We ran HSE on VW$_2$Se$_4$Te$_2$ in P3m1, no. 156 (remark: doubtful: it includes the strain energy of another functional's geometry) and found that its heat of formation is -0.53 eV/atom. When the Ir-Al compound IrAl$_8$ in I4/mmm, no. 139 is calculated with PET-OMat-S (machine-learned potential) (remark: doubtful: the cell is unstable against strain in DFT), the B$_0$ is 111 GPa. We ran PET-OMAD-S (machine-learned potential) on ordered ZnS$_{0.5}$Se$_{0.25}$Te$_{0.25}$ in C2, no. 5 and found that its volume is 22.0 Å³ per atom. When ordered Cd$_{0.4}$Hg$_{0.6}$Se$_{0.4}$Te$_{0.2}$S$_{0.4}$ in Pm, no. 6 (pressure: 4.5 GPa) is calculated with SOGGA, the volume is 25.3 Å³ per atom. When Cd2Sn3O8 in C2/m is calculated with HSE, the theoretical smallest direct gap is 2.884 eV. We ran optPBE-vdW on the Zn-Ru-Pd compound ZnRuPd$_6$ in P4/mmm, no. 123 and found that its magnetic moment per atom is 0.35 μB per atom. When PdSiSe$_3$ in C2/m, no. 12 (+2% [100] uniaxial strain, lateral dimensions fixed) is calculated with GW (G₀W₀@r²SCAN), the theoretical bandgap is 2.08 eV. When cubic CdSe in F-43m, no. 216 is calculated with DFT-LDA, the effective mass of electrons is 0.04 mₑ. Experimentally, CdSe (F-43m) has an electron mass of 0.119 m_e (film, doped, 10.5 nm, 4.2 K, cyclotron resonance).